DFT results

* YNi$_3$Ge$_2$ in C2/m, monoclinic: r2SCAN meta-GGA (remark: the magnetic order is undecided) maximum on-site magnetic moment 0.31 Bohr magnetons, saturation magnetisation μ_0M_s 0.05 T, magnitude of the spin polarization at the Fermi level 2 %, energy by which FM order is favored over the best competing order 4 meV per magnetic atom
* RbCr3O8 in C2/m: r2SCAN+rVV10 maximum on-site magnetic moment 2.21 Bohr magnetons, saturation magnetisation μ_0M_s 0.00 T, energy by which FM order is favored over the best competing order -11 meV per magnetic atom
* Sc$_{16}$Co$_{24}$Ir$_7$Pd in C2/m, monoclinic: r2SCAN meta-GGA maximum on-site magnetic moment 1.66 Bohr magnetons, saturation magnetisation μ_0M_s 0.00 T, magnitude of the spin polarization at the Fermi level 0.00 %, energy by which FM order is favored over the best competing order -12 meV per magnetic atom
* γ-Fe$_2$WO$_6$: HSE06 hybrid DFT maximum on-site magnetic moment 3.98 Bohr magnetons, saturation magnetisation μ_0M_s 0.00 T, energy by which FM order is favored over the best competing order -91 meV per magnetic atom
* NbCr$_{11}$Si$_{24}$ in F222, orthorhombic: r2SCANh maximum on-site magnetic moment 0.36 Bohr magnetons, saturation magnetisation μ_0M_s 0.03 T
* YWO$_4$ in Cmmm, orthorhombic: r2SCAN+U maximum on-site magnetic moment 0.44 Bohr magnetons, saturation magnetisation μ_0M_s 0.00 T, energy by which FM order is favored over the best competing order -1 meV per magnetic atom
* Ta$_5$Mo$_4$Co in P4/mmm, tetragonal: r2SCAN meta-GGA (remark: the magnetic order is undecided) maximum on-site magnetic moment 1.56 Bohr magnetons, saturation magnetisation μ_0M_s 0.09 T, magnitude of the spin polarization at the Fermi level 20 %, energy by which FM order is favored over the best competing order 0.0 meV per magnetic atom
* Ag$_{24}$FeSb$_7$O$_{32}$ in P1, triclinic: r2SCAN meta-GGA (remark: the magnetic order is undecided) maximum on-site magnetic moment 2.34 Bohr magnetons, saturation magnetisation μ_0M_s 0.04 T, energy by which FM order is favored over the best competing order 0.0 meV per magnetic atom
* Ba$_{17}$MnCr$_{12}$S$_{36}$ in P1, triclinic: HSE06 hybrid DFT (remark: the magnetic order is undecided) maximum on-site magnetic moment 4.31 Bohr magnetons, saturation magnetisation μ_0M_s 0.01 T, energy by which FM order is favored over the best competing order -23 meV per magnetic atom
* pyrochlore Lu$_2$V$_2$O$_7$: r2SCANh maximum on-site magnetic moment 0.83 Bohr magnetons, saturation magnetisation μ_0M_s 0.19 T, energy by which FM order is favored over the best competing order 7 meV per magnetic atom [lab value: ordered moment 0.97 μB (powder, for V, 5 K, SQUID saturation moment per V), net moment 0.176 μB/atom (at 5 K, by magnetisation measurements, on a polycrystal)]
* NaV$_3$O$_7$ in P1, triclinic: r2SCANh maximum on-site magnetic moment 1.46 Bohr magnetons, saturation magnetisation μ_0M_s 0.00 T, energy by which FM order is favored over the best competing order -4 meV per magnetic atom
* UNi$_4$Zn in F$\bar{4}$3m, cubic: r2SCAN+rVV10 maximum on-site magnetic moment 1.44 Bohr magnetons, saturation magnetisation μ_0M_s 0.00 T, magnitude of the spin polarization at the Fermi level 0.00 %, energy by which FM order is favored over the best competing order -19 meV per magnetic atom
* La$_2$FeO$_5$ in Pnma, orthorhombic: r2SCAN+U (remark: the magnetic order is undecided) maximum on-site magnetic moment 3.24 Bohr magnetons, saturation magnetisation μ_0M_s 0.38 T, magnitude of the spin polarization at the Fermi level 100 %, energy by which FM order is favored over the best competing order 1 meV per magnetic atom
* CeIr$_3$Si$_2$ in Imma, orthorhombic: r2SCAN meta-GGA (remark: the magnetic order is undecided) maximum on-site magnetic moment 0.85 Bohr magnetons, saturation magnetisation μ_0M_s 0.10 T, magnitude of the spin polarization at the Fermi level 66 %, energy by which FM order is favored over the best competing order 1 meV per magnetic atom
* LiNiVO$_4$ in Imma, orthorhombic: r2SCAN+U maximum on-site magnetic moment 1.68 Bohr magnetons, saturation magnetisation μ_0M_s 0.00 T, energy by which FM order is favored over the best competing order -3 meV per magnetic atom
* MnGeBr$_4$ in C2/m, monoclinic: r2SCAN+rVV10 (remark: the magnetic order is undecided) maximum on-site magnetic moment 4.51 Bohr magnetons, saturation magnetisation μ_0M_s 0.35 T, energy by which FM order is favored over the best competing order -2 meV per magnetic atom
* Fe₂CeSi₂ in I4/mmm, No. 139: r2SCAN meta-GGA maximum on-site magnetic moment 2.70 Bohr magnetons, saturation magnetisation μ_0M_s 0.84 T, magnitude of the spin polarization at the Fermi level 49 %, energy by which FM order is favored over the best competing order 17 meV per magnetic atom
* Rb2MnO4 in Pnma: r2SCAN meta-GGA (remark: the magnetic order is undecided) maximum on-site magnetic moment 0.74 Bohr magnetons, saturation magnetisation μ_0M_s 0.09 T, energy by which FM order is favored over the best competing order 1 meV per magnetic atom
* Cu$_2$Mn$_3$O$_8$ in C2/m, monoclinic: r2SCAN+U maximum on-site magnetic moment 2.62 Bohr magnetons, saturation magnetisation μ_0M_s 0.62 T, energy by which FM order is favored over the best competing order -28 meV per magnetic atom
* Ca$_8$La$_8$Fe$_8$Sn$_7$SiO$_{48}$ in P1, triclinic: r2SCAN+U maximum on-site magnetic moment 4.01 Bohr magnetons, saturation magnetisation μ_0M_s 0.00 T, energy by which FM order is favored over the best competing order -20 meV per magnetic atom
* Fe$_3$Al$_4$ in I4/mmm, tetragonal: r2SCAN meta-GGA (remark: the magnetic order is undecided) maximum on-site magnetic moment 2.42 Bohr magnetons, saturation magnetisation μ_0M_s 0.55 T, magnitude of the spin polarization at the Fermi level 14 %, energy by which FM order is favored over the best competing order 2 meV per magnetic atom
* Na$_{12}$Co$_4$GeO$_4$(CO$_3$)$_4$(PO$_4$)$_3$ in P1, triclinic: r2SCAN+U (remark: the magnetic order is undecided) maximum on-site magnetic moment 2.89 Bohr magnetons, saturation magnetisation μ_0M_s 0.02 T, energy by which FM order is favored over the best competing order -4 meV per magnetic atom
* Hf$_4$Fe$_3$Cu in P4/mmm, tetragonal: r2SCAN meta-GGA (remark: the magnetic order is undecided) maximum on-site magnetic moment 1.31 Bohr magnetons, saturation magnetisation μ_0M_s 0.05 T, magnitude of the spin polarization at the Fermi level 9 %
* Tm3Mg2Al in P4/mmm: r2SCAN meta-GGA (remark: 4f moments left out; the magnetic order is undecided) maximum on-site magnetic moment 0.11 Bohr magnetons, saturation magnetisation μ_0M_s 0.03 T, magnitude of the spin polarization at the Fermi level 3 %, energy by which FM order is favored over the best competing order 3 meV per magnetic atom